formula & symmetry & system & method & calculated band gap [eV] & experiment \\
\hline
2H-WS2 & P63/mmc & - & rMGGAC & 1.29 & band gap = 1.35 eV (2H, single crystal, 300 K, indirect, optical absorption) \\
Cs2CrClBr5 & I4mm & no spin & WC & 0.00 & - \\
MgHg$_{3}$S$_{4}$ & R3m & - & vdW-DF-cx & 0.19 & - \\
AgCu$_{5}$ & P$\bar{3}$m1 & - & TM & 0.00 & - \\
L12 Pt3In & Pm-3m & +1.6% uniaxial strain along [110] & HSE & 0.00 & unstrained Pt3In (Cu3Au type, Pm-3m): band gap = 0 eV (a metal, no gap) \\
Hf$_{2}$IrGe$_{2}$ & P4/mbm & using the Ta$_{2}$IrGe$_{2}$ cell parameters & BEEF-vdW & 0.00 & - \\
CaIn2Sb & P4/mmm & - & GGA-PBEsol & 0.00 & - \\
Au$_{3}$TaSe$_{4}$ & P$\bar{4}$3m & - & CAM-B3LYP & 3.76 & - \\
Sr3Ru2Se7 & I4/mmm & - & PBEsol+DMFT & 0.00 & - \\
Sc$_{6}$Zr$_{3}$SO$_{2}$ & C2/m & - & AM05 & 0.00 & - \\
CdZn3SnO6 & R3m & +4.5% shear strain between [1-100] and [0001] & HSE & 1.30 & - \\
YRhP & I4$_{1}$md & - & vdW-DF3-opt2 & 0.00 & - \\
ZrAl3-type Pd$_{3}$In & - & +0.5% [001] uniaxial strain & LDA & 0.00 & - \\
CsPbCO3F & P-6m2 & - & r2SCAN-L & 3.74 & band gap = 4.15 eV \\
Ti$_{2}$Mo$_{5}$ & I4/mmm & - & HSE12s & 0.00 & - \\
TiAu$_{4}$ & I4/m & under biaxial strain of +2% in the (001) plane, other dimensions fixed & r²SCAN & 0.00 & - \\